{"formula": "wurtzite aluminum antimonide", "case": "[1-100], [0001] shear strain component = +4.5%", "xc": "B3LYP", "theoretical bandgap [eV]": 2.13, "experiment": "unstrained AlSb (zincblende, F-43m): band gap = 1.63 eV"}
{"formula": "ordered Hf0.875Zr0.125C", "sg": "C2/m", "case": "at 10 gigapascals", "xc": "DFT-PBE", "lattice parameter along the a axis [Å]": 10.29, "b-axis lattice constant [Å]": 4.604, "length of lattice vector c [Å]": 9.209, "density [g/cc]": 12.22, "mean NN distance [Å]": 2.299, "shortest Zr–neighbor distance in the first coordination shell [Å]": 2.302}
{"formula": "CoNiAsI", "sg": "P3m1", "case": "same cell size and shape as CoNiPI", "xc": "rev-vdW-DF2", "theoretical bandgap [eV]": 0.00}
{"formula": "PbSiGe2", "sg": "P3m1", "xc": "DFT-PBEsol", "density of states within about 0.2 eV of the Fermi energy [states/eV per atom]": 0.202}
{"formula": "hercynite (iron aluminate)", "xc": "CHGNet 0.3.0 (machine-learned potential)", "mean atomic volume [Å3/atom]": 10.0, "experiment": "volume = 9.69 Å³/atom (diffraction)"}
{"formula": "willemite-II silicon nitride", "xc": "DFT (LDA)", "theoretical bandgap [eV]": 3.92, "experiment": "Si3N4 (amorphous): band gap = 5.0 eV (approximate value)"}
{"formula": "W2Mo2STe7", "case": "sheet", "xc": "PBE+D3(BJ)", "lattice parameter along the a axis [Å]": 3.399, "b-axis lattice constant [Å]": 6.281, "mean NN distance [Å]": 2.661, "thickness d from the bottommost to the topmost atom [Å]": 10.71, "shortest S–neighbor distance in the first coordination shell [Å]": 2.395, "longest S–neighbour distance in the first coordination sphere [Å]": 2.402}
{"formula": "L10 CoPt", "sg": "P4/mmm", "case": "spins ferromagnetic", "xc": "DFT-PBEsol", "lattice parameter along the a axis [Å]": 2.659, "length of lattice vector c [Å]": 3.673, "density [g/cc]": 16.24, "mean NN distance [Å]": 2.628, "experiment": "CoPt (P4/mmm): a = 2.691, c = 3.684 Å (diffraction); CoPt (phase not stated): density = 15.74 g/cm³ (annealed, partially ordered)"}
{"formula": "Cd2HgSe3", "sg": "P3m1", "xc": "DFT (LDA)", "remark": "doubtful", "Hill shear modulus [GPa]": 12.35, "polycrystalline Young's modulus (Hill) [GPa]": 34.86, "elastic stiffness coefficient c11 [GPa]": 90.07, "elastic stiffness coefficient c12 [GPa]": 59.14, "elastic stiffness coefficient c13 [GPa]": 50.96, "elastic stiffness coefficient c33 [GPa]": 85.69}
{"formula": "AlB3N4", "sg": "Imm2", "case": "at 1.5 gigapascals", "xc": "revPBE+D3(BJ)", "m_e* [m_e]": 0.57}
{"formula": "ordered InAs0.4Sb0.6", "sg": "R3m", "xc": "DFT-PBEsol", "density [g/cc]": 5.660, "mean NN distance [Å]": 2.718, "lattice parameter along the a axis [Å]": 4.489, "length of lattice vector c [Å]": 54.93, "⟨d⟩ from the As site to its 4 NNs [Å]": 2.688}
{"formula": "orthorhombic perovskite barium titanate", "case": "(001) in-plane biaxial strain of +3%", "xc": "GW (G₀W₀@PBE)", "theoretical direct band gap [eV]": 3.931, "experiment": "unstrained BaTiO3 (tetragonal, P4mm): smallest direct gap = 3.13 eV (single crystal, 298 K, from k^2 extrapolation, optical absorption edge)"}